First-principles data

Compound, Space group, experiment, Method, Remark, Result
orthorhombic GdAlO₃, -, -, AM05, -, elastic constant C33 369 GPa; elastic constant C44 134 GPa; elastic constant C66 150 GPa
rock-salt LaTe, "Fm3̄m, No. 225", "formation enthalpy -279.2 kJ/mol (298 K, Knudsen effusion mass spectrometry)", HSEsol, -, formation energy -1.83 eV per atom
hexagonal Laves phase GdRu₂, -, "formation enthalpy -65.1 kJ/mol (powder, direct synthesis calorimetry)", "PET-OMATPES (a learned potential that was trained on r²SCAN), at its own relaxed structure and not DFT's", -, formation energy -0.28 eV per atom
USi3, Pm-3m, -, r²SCAN+D3, in its own antiferromagnetic order, net magnetic moment 0.00 μB per atom